DFT results

Formula  Symmetry  Case  Method  Average volume per atom [A^3/atom]  experimental value
Cs2RbRhCl6  Fm-3m, no. 225  -  PBEsol  30.6  -
CdCN2 (cadmium cyanamide)  C2/m, no. 12  -  PBEsol  13.1  CdCN2 (R-3m): volume 13.10 Å³/atom (diffraction)
kotulskite (PdTe)  P63/mmc  -2.4% biaxial strain in the (10-10) plane  PBEsol  20.7  unstrained PdTe (P63/mmc): volume 21.17 Å³/atom (diffraction)
SrHfPd2Al  I-4m2  -  LDA  20.5  -
Mg2Al  P63/mmc  -  PBEsol+D3  19.5  -
Sn3InO  Pm-3m, no. 221  -  PBEsol  22.6  -
ordered Sn0.6Ge0.4  Imm2, no. 44  at 0.5 gigapascals  PBEsol  29.6  -
MgPb4S5  R3m, no. 160  -  LDA  30.4  -
VNi5  Cmmm, no. 65  -  PET-OMat-S (machine-learned potential)  11.0  -
MgThI4Br2  C2/m  -  r2SCAN+D3(BJ)  40.6  -
NiPSe  P3m1, no. 156  -  BEEF-vdW  17.4  -
AlMo5  Cmmm, no. 65  -  PBEsol  15.2  -